First-principles data

Q: What does HISS give for a sheet of Ge1 O1 (space group Pmn21) (N = 4 layers)?
A: The computed bandgap is 2.35 eV.

Task: estimate the r²SCAN result for the In3 N2 P1(100) surface (space group Imm2) (5.6 Å thin film).
Answer: electron affinity (EA) 4.38 eV

Q: What does PBEsol give for a Pt atom occupying a Rh lattice site (Pt_Rh) in Rh1 V7 (space group Im-3m) (1/4 substitution)?
A: The density of states within about 0.4 eV of the Fermi energy is 1.192 states/eV per atom.

Task: estimate the HSE06 result for Ga substituting for B in a sheet of AgBSe2 (1 in 8).
Answer: computed maximum gap around the Fermi energy 2.487 eV and computed HOMO-LUMO gap 2.487 eV

Task: estimate the r²SCAN result for Ag1 Cu1 Mn1 S4 Si1 (space group I-4).
Answer: incompressibility 74 GPa

Task: estimate the r²SCAN result for the Al2 Nb1 Pt3(110) surface (space group P4/mmm) (8.0 Å thin film).
Answer: surface formation energy 1.84 J/m2

Task: estimate the HSE06+D3(BJ) result for a Te atom occupying an I lattice site (Te_I) in Br2 I1 Zr1 (space group Ama2) (1/8 substitution) (remark: doubtful: the cells may differ in a second way, such as a distortion that only some of them made, so their differences needn't come from the stated change).
Answer: density of states within about 0.4 eV of the Fermi energy 0.092 states/eV per atom

Q: What does r²SCAN give for a Lu atom occupying a Sc lattice site (Lu_Sc) in In4 Pd2 Sc3 (space group P3) (1/9 substitution)?
A: The density of states within about 0.4 eV of the Fermi energy is 0.380 states/eV per atom.

Task: estimate the r²SCAN-L result for Cl substituting for Se (site 1 of 7) in Pt4Se7Te (space group P3m1) (1 in 21).
Answer: density of states within about 0.4 eV of the Fermi energy 0.307 states/eV per atom

Q: What does PBEsol give for Ge2 Pb1 Se8 Sr3 (space group C2)?
A: The direction-averaged hole mass mh (harmonic mean) is 0.854 m_0 and the energy of mixing ΔE_mix (reference states: Sr2GeSe4 and Pb2GeSe4, both in space group Ama2) is 0.540 meV atom⁻¹.

Task: estimate the PBEsol result for the Pb6 Se5 Te1(010) surface (space group C2/m) (6.5 Å thin film).
Answer: work function φ 4.32 eV

Q: What does r²SCAN give for RuB2 (space group Pmmn)?
A: The lattice parameter a is 2.870 Å, the cell length b is 4.646 Å and the cell length c is 4.040 Å.
Experiment gives it a = 4.646, b = 2.866, c = 4.046 Å (orthorhombic, powder XRD, on the paper's own axes).

Task: estimate the MS2 result for Br3 Li1 Sn1 (space group P21/m).
Answer: computed bandgap 2.70 eV

Task: estimate the PET-OMat-S (machine-learned potential) result for C1 Co8 N3 (space group C2/m).
Answer: formation energy from the elements 0.03 eV/atom

Q: What does r²SCAN+D3(BJ) give for Re1 S4 W1 (space group P-1) (remark: doubtful: the gap is so narrow that the bands may be crossed or inverted)?
A: The computed min. direct gap is 0.342 eV.

Task: estimate the r²SCAN result for the (10-10) surface of ZrRh3Ge2 (space group P63/mmc) (11.0 Å film).
Answer: density of states within about 0.2 eV of the Fermi energy 0.425 states/eV per atom

Q: What does HSE06 give for a Si atom occupying an Al lattice site (Si_Al) (site 2 of 2) in Al1 In1 O3 (space group R3) (1/8 substitution)?
A: The computed maximum gap around the Fermi energy is 3.899 eV and the computed HOMO-LUMO gap is 0.000 eV.

Q: What does HISS give for Ba2 Fe1 O9 Sn2 Sr1 (space group P3m1)?
A: The computed bandgap is 0.00 eV.

Q: What does r²SCAN give for an In atom occupying a Cd lattice site (In_Cd) (next to 3 S and 1 Te) in Cd3 Mg3 S1 Te5 (space group P3m1) (1/12 substitution)?
A: The lattice parameter a is 4.542 Å, the cell length c is 22.13 Å, the average of the 4 shortest interatomic distances from the doping site is 2.802 Å and the change in average atomic volume is 0.562 %.

Q: What does r²SCAN give for a neutral vacant Si site (Vac_Si) (site 4 of 6) in C1 Ge3 Si6 (space group Imm2) (supercell size: 50 atoms) (remark: doubtful: the average over energy may be far from the value at the Fermi level itself, and can even change the other way)?
A: The density of states within about 0.4 eV of the Fermi energy is 0.060 states/eV per atom.

Task: estimate the PBEsol result for MgTi2C (space group R3m).
Answer: formation energy from the elements -0.51 eV/atom

Q: What does r²SCAN give for the NiAs-type NbS(11-20) surface (6.5 Å thin film)?
A: The computed bandgap is 0.00 eV.

Task: estimate the r²SCAN result for a neutral vacant Pd site (Vac_Pd) (next to 10 Pd and 3 Si) in Pd5 Si1 (space group Cmcm) (36-atom supercell, Pd-rich conditions).
Answer: defect formation energy 1.47 eV

Task: estimate the vdW-DF2 result for Al8 As3 P5 (space group Pm) (remark: doubtful: it includes the strain energy of another functional's geometry).
Answer: formation energy from the elements -0.78 eV/atom